Simulation summary

Task: estimate the DFT-PBEsol result for a (110) film of SrF2 (about 8 Å thick).
Answer: electron affinity (EA) 0.93 eV

Q: What does MACE-MPA-0 (machine-learned potential) give for Mg2Zn2SiGeO8 [Cm]?
A: The atomic volume is 11.3 A^3/atom.

Task: estimate the DFT-PBE result for the (11-20) In5P2As3 surface [R3m] (8.6 Å thin film).
Answer: mean nearest-neighbour (NN) spacing 2.598 Å, film thickness measured between the outermost atomic centers 7.182 Å and shortest interatomic distance d_min 2.547 Å

Measurements on BiAlO3 (R3c) find a = 5.375, c = 13.391 Å (powder) and a density of 8.201 g/cm³ (perovskite, from unit-cell volume).
Q: What does DFT-PBE give for rhombohedral BiAlO3 [R3c]?
A: The a is 5.421 Å, the lattice parameter c is 13.46 Å, the density is 8.255 g cm⁻³, the mean nearest-neighbour (NN) spacing is 1.984 Å and the average distance from Bi to its 6 nearest neighbors is 2.427 Å.

Q: What does DFT-PBEsol give for neutral antisite phosphorus on the antimony sublattice (PSb) in Al3PAsSb [Cm] (36-atom supercell, referenced to the pure elements)?
A: The formation energy E_f is -0.82 eV.

Task: estimate the DFT-PBE result for InAlO3 [Cm].
Answer: ΔEf -2.12 eV/atom

Task: estimate the SevenNet-l3i5 (machine-learned potential) result for Bi5SbNi6 [R32].
Answer: Voigt–Reuss–Hill shear modulus 34.70 GPa, Young's modulus (Voigt–Reuss–Hill average) 92.38 GPa, highest zone-center phonon frequency of the computed cell 205.1 cm⁻¹ and BiNi–SbNi mixing energy (P63/mmc endmembers as reference) 0.300 meV atom⁻¹

Task: estimate the WC result for a neutral hydrogen interstitial (H_i) in Sn2S3Se [Ima2] (24-atom supercell, referenced to the pure elements) (remark: doubtful: it includes the strain energy of another functional's geometry).
Answer: formation energy E_f 0.25 eV

Q: What does rev-vdW-DF2 give for a neutral H vacancy in HAlO2 [Cmc21] (32-atom cell)?
A: The average outward relaxation of the first-neighbor shell around the defect is 0.081 Å and the maximum atomic displacement in the host lattice is 0.159 Å.

Q: What does r²SCAN+D3(BJ)-ATM+SOC give for the (100) HfTi2 surface [C2/m] (10.6 Å thin film)?
A: The work function Φ is 3.46 eV.

Task: estimate the revPBE result for the (001) surface of Au3Cd2 [C2/m] (4.7 Å film) (remark: doubtful: it includes the strain energy of another functional's geometry).
Answer: surface formation energy 0.65 J/m2

Task: estimate the DFT-PBE result for the (010) arsenopyrite-type FeSbS surface (11.7 Å thin film) (remark: doubtful).
Answer: VBM depth below vacuum 4.76 eV

In experiments on AlSb (F-43m), the smallest direct gap is 2.22 eV (single crystal, 300 K, p-type, electroreflectance).
Q: What does DFT-PBE give for the (110) surface of AlSb [F-43m] (10.9 Å film)?
A: The theoretical Eg^dir is 1.218 eV.

Q: What does DFT-PBEsol give for the (101) L10 NiFe surface [P4/mmm] (8.1 Å thin film)?
A: The electronic density of states near the Fermi level (within about 0.2 eV) is 0.910 states/eV per atom, the spin polarisation near the Fermi level is -62.02 % and the largest on-site spin moment is 2.759 μB.

Q: What does DFT (LDA) give for HfSnS2Te2 [P3m1] (with -0.5% equibiaxial strain applied parallel to (0001))?
A: The electronic density of states near the Fermi level (within about 0.4 eV) is 0.328 states/eV per atom.

Q: What does DFT-r2SCAN give for a neutral hafnium vacancy (VHf) (site 1 of 3) in HfZrN2 [Pm] (24-atom host supercell)?
A: The electronic density of states near the Fermi level (within about 0.4 eV) is 0.252 states/eV per atom.

Task: estimate the DFT-PBEsol result for a neutral niobium vacancy (VNb) in TaNbAsP [Imm2] (36-atom supercell, referenced to the pure elements).
Answer: formation energy E_f 4.34 eV

As measured, the (10-10) surface of ZnO (P63mc) has an ionisation energy of 7.82 eV ((10-10) face).
Task: estimate the PW91 result for the (10-10) surface of wurtzite ZnO [P63mc] (8.4 Å film).
Answer: VBM depth below vacuum 5.83 eV

Measurements on Mo (Im-3m) find a = 3.14 Å and a density of 10.222 g/cm³ (298 K, directly measured density).
Q: What does DFT-PBEsol give for Mo?
A: The a is 3.129 Å, the density is 10.40 g cm⁻³, the mean nearest-neighbour (NN) spacing is 2.710 Å and the shortest interatomic distance d_min is 2.710 Å.

Q: What does DFT-PBEsol give for germanium-site antimony (SbGe) in a sheet of GeTiO3 (16.7% Sb substitution)?
A: The geometric thickness (center to center of the outermost atoms) is 4.178 Å, the average distance from the dopant site to its 3 nearest neighbors is 1.978 Å and the relative change in area per atom is 0.234 %.

Q: What does HSE06@PBE give for the (11-20) surface of ZnSiN2 [P3m1] (9.2 Å film)?
A: The theoretical energy gap is 2.42 eV.

Task: estimate the DFT-r2SCAN result for carbon-site nitrogen (NC) in Si2CGe [Pmm2] (1 in every 8 substituted).
Answer: substitution energy E_sub 0.23 eV

Task: estimate the DFT-PBEsol result for a neutral silver vacancy (VAg) in AgSe [F-43m] (32-atom host supercell).
Answer: average outward relaxation of the first-neighbor shell around the defect -0.607 Å and maximum atomic displacement in the host lattice 0.607 Å

Task: estimate the DFT (LDA) result for the (0001) CoNi2 surface [P-3m1] (18.0 Å thin film).
Answer: electronic density of states near the Fermi level (within about 0.2 eV) 1.221 states/eV per atom, spin polarisation near the Fermi level -73.01 % and largest on-site spin moment 1.596 μB